{"formula": "Na3In3SeS5", "sg": "P31m", "case": "at 0.5 GPa", "xc": "evGW0@r²SCAN", "calculated band-gap energy [eV]": 3.20}
{"formula": "rhombohedral CsLaSTe", "sg": "#160", "xc": "r2SCAN", "calculated band-gap energy [eV]": 1.99}
{"formula": "cubic Cs₂CdGeCl₆", "sg": "#225", "xc": "HSE06", "calculated band-gap energy [eV]": 2.74}
{"formula": "tetragonal Ga₂AlN₃", "sg": "#119", "case": "uniaxial [110] strain of -0.8%", "xc": "LC-ωPBE", "calculated band-gap energy [eV]": 9.34, "lab value": "Ga2AlN3 (alloy, P63mc): band gap 4.09 eV (film, photoluminescence peak)"}
{"formula": "tetragonal Cs₂SrCaAs₂", "sg": "#115", "xc": "SOGGA", "calculated band-gap energy [eV]": 1.10}
{"formula": "rhombohedral Rb₂TiCl₆", "sg": "#148", "case": "at the lattice parameters of Rb₂ZrCl₆", "xc": "DSH", "calculated band-gap energy [eV]": 5.75}
{"formula": "rhombohedral Hf₃N₂", "sg": "#166", "case": "at the lattice parameters of Ti₃N₂", "xc": "HSE06", "calculated band-gap energy [eV]": 0.00}
{"formula": "L12 Ni₃Co", "sg": "#221", "case": "(001) in-plane biaxial strain of +2.4%", "xc": "PBEsol+DMFT", "calculated band-gap energy [eV]": 0.00}
{"formula": "CaAu2Se2", "sg": "P-3m1", "xc": "HSEsol", "remark": "doubtful: the k-points may have missed a band edge, or a crossing of bands", "calculated band-gap energy [eV]": 0.20}
{"formula": "2H delafossite YCuO₂", "xc": "HSE06", "calculated band-gap energy [eV]": 4.00, "lab value": "YCuO2 (phase not stated): optical gap 3.5 eV"}
{"formula": "monoclinic RbC₂O₂", "sg": "#12", "case": "at the lattice parameters of CsC₂O₂", "xc": "AM05", "calculated band-gap energy [eV]": 2.70}
{"formula": "hexagonal LaIr₂Al₃", "sg": "#191", "xc": "vdW-DF3-opt1", "calculated band-gap energy [eV]": 0.00}
{"formula": "Cs2K2BeAs2", "sg": "R-3m", "xc": "LDA", "calculated band-gap energy [eV]": 0.46}
{"formula": "orthorhombic SnSe", "sg": "#62", "case": "uniaxial [100] strain of +1.6%", "xc": "evGW@r²SCAN", "calculated band-gap energy [eV]": 1.04, "lab value": "unstrained SnSe (Pnma): band gap 0.9 eV (indirect)"}
{"formula": "zinc-blende BP", "sg": "F-43m", "case": "+1% uniaxial strain along [110]", "xc": "WC", "calculated band-gap energy [eV]": 1.04, "lab value": "unstrained BP (zincblende, F-43m): band gap 2.1 eV (300 K)"}
{"formula": "orthorhombic BaCdAl₂Si", "sg": "#44", "xc": "HSE06", "calculated band-gap energy [eV]": 0.00}